Crystal & Symmetry & Functional & Volume per atom [A^3/atom] & expt. \\
\hline
rhombohedral Mo$_{15}$Cs$_{2}$S$_{19}$ & R$\bar{3}$c & r²SCAN & 21 & volume = 20.42 Å³/atom (293 K, diffraction) \\
tetragonal RhLaGe$_{2}$Si & I4mm & r²SCAN & 19 & - \\
triclinic Mo$_{3}$O$_{16}$P$_{3}$ & P$\bar{1}$ & r²SCAN+U & 14 & - \\
rhombohedral ordered Ba$_{0.5}$Sr$_{0.5}$Se$_{0.5}$S$_{0.5}$ & R3m & r²SCAN+rVV10 & 31 & - \\
SrAu9Zn3 & C2/m & r²SCAN & 18 & - \\
trigonal Li$_{2}$ZrP$_{2}$O$_{8}$ & P$\bar{3}$ & r²SCAN & 12 & - \\
tetragonal Rh$_{8}$Ni & I4/mmm & r²SCAN & 13 & - \\
B2 ZrRu & Pm-3m & r²SCAN & 17 & volume = 17.16 Å³/atom (diffraction) \\